Simulation summary

Compound & Symmetry & System & experiment & Functional & Remark & Result \\
\hline
PbF4 & I4/mmm & - & volume = 14.48 Å³/atom (diffraction) & r2SCAN+D3(BJ) & - & volume 14 Å³ per atom \\
AlGa & P4/mmm & - & - & DFT-PBEsol & doubtful: the cell and its end members may not have kept one structure & energy of mixing from Al and Ga in the Fm-3m structure 20.37 meV/atom \\
monoclinic Sb4SeS3I4 & Pm & - & - & DFT (r2SCAN) & doubtful & electron effective mass 0.44 electron masses \\
InGaO3 II & - & Si(In) center, on 1 of 6 sublattice sites & - & DFT (LDA) & - & lattice constant a 3.255 Å; lattice constant c 11.94 Å; mean distance from the doped site to its 6 nearest neighbours 1.846 Å; change in volume per atom -2.719 % \\
rock-salt germanium telluride & - & (100) facet, 18.0-Å-thick slab & - & SevenNet-l3i5 (machine-learned potential) & doubtful: the cells may differ in a second way, such as a distortion that only some of them made, so their differences needn't come from the stated change & surface energy 0.1 J/m² \\
trigonal Hf2TiCN2 & P3m1 & Se(C) center, on 1 of 4 sublattice sites & - & DFT-PBEsol & - & substitution energy 2.0 eV \\
tetragonal LaSi2NbO8 & I-4m2 & (100) facet, 3.4-Å-thick slab & - & HSE06@PBE & - & ionization energy 7.9 eV \\
β-Ti3Au & - & V(Au) (q = 0) center, 32-atom host supercell & - & DFT (r2SCAN) & - & mean outward shift of the defect site's first shell of neighbours 0.029 Å; largest shift of a host atom 0.031 Å \\